* cesium ytterbium chloride Cs2YbCl4 [I4/mmm, tetragonal]: SevenNet-0 (machine-learned potential) V/N 36 Å³ per atom
* Na2SrGeBr6 [R3]: PET-OMAD-S (machine-learned potential) V/N 31 Å³ per atom
* Cs2ZrBr3Cl3 [P1]: PET-OMAD-S (machine-learned potential) V/N 33 Å³ per atom
* stannite Cu2ZnSiTe4, under biaxial strain of +1.2% in the (100) plane: PBEsol V/N 26 Å³ per atom
* calcium gold copper phosphide Ca2AuCuP2 [P-6m2, hexagonal], under biaxial strain of -1% in the (10-10) plane: r2SCAN V/N 19 Å³ per atom
* 3R-tantalum disulfide, under biaxial strain of +2% in the (0001) plane: optB88-vdW V/N 20 Å³ per atom; vs measured: unstrained TaS2 (Fmm2): volume = 35.06 Å³/atom (diffraction)
* Rb3AsSe4 [I-43m, cubic]: PET-OMAD-S (machine-learned potential) V/N 34 Å³ per atom
* MgVI3Br [C2/m]: rVV10 V/N 32 Å³ per atom
* zirconium molybdenum boride ZrMo2B2 [I4/mmm, tetragonal]: PBEsol V/N 13 Å³ per atom
* RbKBaSrBr6 [R3, rhombohedral]: PET-OMAD-S+D3(BJ) (machine-learned potential) V/N 38 Å³ per atom
* potassium thallium sulfide KTlS2 [I4/mcm, tetragonal]: optB88-vdW V/N 26 Å³ per atom
* ZrCu2SiGe [Cmcm, orthorhombic]: r2SCAN V/N 15 Å³ per atom
* yttrium scandium indium nitride YSc2InN [P4/mmm, tetragonal]: PBEsol V/N 19 Å³ per atom
* intermetallic LaAg2Al2 [I4/mmm, tetragonal], under biaxial strain of +0.75% in the (110) plane: HSE06 V/N 22 Å³ per atom
* Hf2WN [Immm]: r2SCAN V/N 16 Å³ per atom
* MgHg2SSe2 [P3m1, trigonal]: WC V/N 21 Å³ per atom